Q: What does GGA-PBEsol give for MgAg₂SiS₄ in I4̄2m?
A: The theoretical Eg (direct) is 1.500 eV.

Task: estimate the CAM-B3LYP+SOC result for Sb2O5 in Fdd2 (-1% biaxial strain in the (001) plane).
Answer: theoretical Eg (direct) 5.943 eV

Q: What does DSH give for CdZn₂S₃ in I4̄m2 (-1.5% isotropic strain within the (001) plane)?
A: The theoretical Eg (direct) is 3.222 eV.

Task: estimate the DD-RSH-CAM result for rock salt cadmium(II) sulfide in Fm3̄m.
Answer: theoretical Eg (direct) 2.866 eV
As measured, CdS (P63mc) has a band gap of 2.42 eV.

Task: estimate the HSE result for Al₂BP₂As in I4̄m2 (-1% uniaxial deformation along [100]).
Answer: theoretical Eg (direct) 1.554 eV

Q: What does HSE give for BeGeN2 in I-42d?
A: The theoretical Eg (direct) is 4.530 eV.
As measured, BeGeN2 (Pmc21) has a band gap of 4.9 eV (powder, diffuse reflectance).

Task: estimate the HSE result for Ag₂InGaSe₄ in I4̄2m.
Answer: theoretical Eg (direct) 0.836 eV
In experiments on AgGa0.5In0.5Se2 (alloy, I-42d), the band gap is 1.4 eV (optical transmission edge).

Task: estimate the DD-RSH-CAM result for Al₄N₃P in Cm ([010]–[100] shear strain: +2.25%).
Answer: theoretical Eg (direct) 1.587 eV

Task: estimate the DSH result for BaSrMo₂O₈ in Pm (-1.6% isotropic strain within the (100) plane).
Answer: theoretical Eg (direct) 7.654 eV
When BaSrMo2O8 (alloy, I41/a) is measured, the band gap is 4.71 eV (nanostructure, UV-visible absorption).

Task: estimate the r2SCAN0 result for thortveitite-type indium digermanate (+1.5% biaxial strain in (001), no Poisson relaxation).
Answer: theoretical Eg (direct) 4.734 eV
Experimentally, unstrained In2Ge2O7 (C2/m) has a band gap of 4.43 eV.

Task: estimate the WC result for MgAg2SiTe4 in I-42m (-3% biaxial strain in the (100) plane, other dimensions held).
Answer: theoretical Eg (direct) 0.638 eV

Task: estimate the r2SCANh+SOC result for Cd₄PbTe₅ in R3m.
Answer: theoretical Eg (direct) 1.323 eV

Task: estimate the LDA result for aluminum orthoarsenate in I4̄.
Answer: theoretical Eg (direct) 4.434 eV

Task: estimate the r2SCAN+rVV10 result for Ra₃Sr₃Te₂O₄ in P1̄.
Answer: theoretical Eg (direct) 2.076 eV

Q: What does GGA-PBEsol give for LiZrPdIn in F4̄3m?
A: The theoretical Eg (direct) is 1.093 eV.

Q: What does HSE give for Cd₃BeS₂Te₂ in P3m1 (at p = 6 GPa)?
A: The theoretical Eg (direct) is 0.984 eV.

Task: estimate the HSE result for CaIn₂PbBr₆ in R3 (+3% [0001] uniaxial strain, lateral dimensions fixed).
Answer: theoretical Eg (direct) 3.925 eV

Q: What does evGW0@r2SCAN give for NaScS₂ in P3̄m1?
A: The theoretical Eg (direct) is 4.718 eV.

Q: What does LDA give for MgCd₂Hg₂S₅ in R3m?
A: The theoretical Eg (direct) is 0.300 eV.

Q: What does M08-SO give for Zn₅S₂Se₂Te in Imm2?
A: The theoretical Eg (direct) is 3.708 eV.

Task: estimate the DD-RSH-CAM result for MgCd₂BeTe₄ in Pm.
Answer: theoretical Eg (direct) 2.576 eV

Task: estimate the LC-ωPBE+SOC result for LaInSeS in Pm.
Answer: theoretical Eg (direct) 5.448 eV

Task: estimate the DD-PBE0 result for B3 beryllium telluride (+1.5% isotropic strain within the (111) plane).
Answer: theoretical Eg (direct) 4.178 eV
Measurements on unstrained BeTe (zinc blende, F-43m) find a smallest direct gap of 4.1 eV (300 K, optical reflection).

Q: What does GGA-PBEsol give for CaCdZn₅Se₇ in R3m?
A: The theoretical Eg (direct) is 1.065 eV.

Q: What does r²SCAN give for AuAlS₂ in P4₂/m?
A: The theoretical Eg (direct) is 3.982 eV.

Q: What does HSEsol+SOC give for Al3GaInN5 in Imm2 (on the lattice of Sc3GaInN5)?
A: The theoretical Eg (direct) is 2.254 eV.

Task: estimate the DD-r2SCANH result for Ga₄Al₃PAs₆ in R3m (+3% uniaxial deformation along [0001]).
Answer: theoretical Eg (direct) 1.683 eV

Task: estimate the HISS+SOC result for ordered In₀.₄Ga₀.₆P in I4̄m2.
Answer: theoretical Eg (direct) 2.267 eV
In the lab, In0.4Ga0.6P (alloy, F-43m) shows a band gap of 1.85 eV (approximate, 30-35 nm film made by In ion implantation into GaP(111) and annealing).

Q: What does r²SCAN give for InGaAl₂N₄ in C2/m (at p = 2.5 GPa)?
A: The theoretical Eg (direct) is 2.876 eV.

Q: What does HSE give for HfNH in F4̄3m?
A: The theoretical Eg (direct) is 3.373 eV.

Q: What does TPSS give for ZnHfF₆ in Fm3̄m?
A: The theoretical Eg (direct) is 7.381 eV.

Task: estimate the HISS+SOC result for ordered TiS₀.₂₅Te₁.₇₅ in P3m1.
Answer: theoretical Eg (direct) 1.224 eV